ZnO, uniaxially strained by +0.5% along [11-20]
functional: LDA
calculated minimum vertical band gap: 0.729 eV
measured: unstrained ZnO (P63mc): band gap 3.2 eV (bulk)

LaAlO3 in P-3m1, trigonal
functional: PBEsol
calculated minimum vertical band gap: 2.758 eV
measured: LaAlO3 (R-3c): band gap 5.6 eV (single crystal, optical measurement)

ScAl3O6 in R3, rhombohedral
functional: PBEsol
calculated minimum vertical band gap: 5.262 eV

GeSiO4 in Cmmm, orthorhombic, +2% biaxial strain parallel to (100), zero out-of-plane strain
functional: RPBE
calculated minimum vertical band gap: 1.830 eV